Calculated properties

r2SCAN meta-GGA run on Ba3 Ge4 (space group Cmcm, no. 63) finished: net magnetization = 0.00 μ_B/atom
HSE06 hybrid DFT run on CaSn(BO3)2 (space group R-3) finished: calculated VBM–CBM gap = 5.88 eV
r2SCAN meta-GGA run on Mo2 Nb3 O14 Rb1 (space group P-3m1, no. 164), (0001) facet finished: surface energy γ = 0.13 J/m²
r2SCAN meta-GGA run on Nb1 O3 Ta2 (space group P4/mmm, no. 123) finished: calculated VBM–CBM gap = 0.00 eV
r2SCAN+rVV10 run on Al1 As3 Ca2 In2 Te1 (space group P6_3mc, no. 186) finished: V/N = 26.8 Å³ per atom
HSE06 hybrid DFT run on zirconia (space group P-3m1, no. 164) finished: calculated direct band gap = 6.05 eV, calculated SOC-corrected band gap = 5.53 eV [experimental value: ZrO2 (monoclinic, P21/c): smallest direct gap 5.3 eV (electron energy loss spectroscopy); ZrO2 (phase not stated): band gap 5.8 eV (gate oxide)]
r2SCAN meta-GGA run on Bi1 Nb3 O10 (space group P-1, no. 2) finished: bulk modulus B = 114 GPa
r2SCAN meta-GGA run on NdNiGe3 (space group I4mm) finished: heat of formation = -0.57 eV atom⁻¹